Calculated properties

When rhombohedral CaSnF6 in R-3 is calculated with DFT (r2SCAN), the bulk modulus is 6 GPa.
We ran DFT (r2SCAN) on KCo4S4 in I4/mmm and found that its volume is 18.6 Å³/atom.
We ran DFT (r2SCAN) on hexagonal V2Be3As in P63/mmc and found that its bulk modulus is 174 GPa.
We ran r2SCAN with spin-orbit coupling on cubic TaIrSn in F-43m and found that its band gap with spin-orbit coupling in r2SCAN is 1.10 eV. Experiment gives TaIrSn (F-43m) an optical gap of 2.4 eV (diffuse reflectance).
We ran DFT (r2SCAN) on orthorhombic CeCoCu in Cmcm and found that its net moment is 0.03 μB/atom.
When K2Zn6O7 in P42/mnm is calculated with DD-r2SCANH with spin-orbit coupling, the calculated band gap is 3.67 eV.
We ran DFT (r2SCAN) on hexagonal CaRh3B2 in P6/mmm and found that its volume is 13.0 Å³/atom. When it is measured, the volume is 12.98 Å³/atom (diffraction).
When monoclinic Fe6O7F in Cm is calculated with r2SCAN+U, the energy of formation is -1.70 eV/atom.
We ran DFT (r2SCAN) on hexagonal ZrPtAl in P-62m and found that its density is 9.78 g/cm³, its energy above competing phases is -74 meV/atom, its cohesive energy is 6.13 eV/atom and its states at Fermi level is 0.65 per eV per atom.
When KMnSn3O8 in Cm is calculated with r2SCAN+U (remark: the magnetic order is undecided), the largest atomic moment is 3.34 μB, the magnetisation is 0.27 T and the lead of parallel spins over the best other order is 0.0 meV per magnetic atom.
We ran r2SCAN+rVV10 on trigonal ThHf2Te6 in P-31m and found that its net moment is 0.00 μB/atom.
When orthorhombic La6CoInSi in Immm is calculated with DFT (r2SCAN) (remark: the magnetic order is undecided), the net moment is 0.00 μB/atom.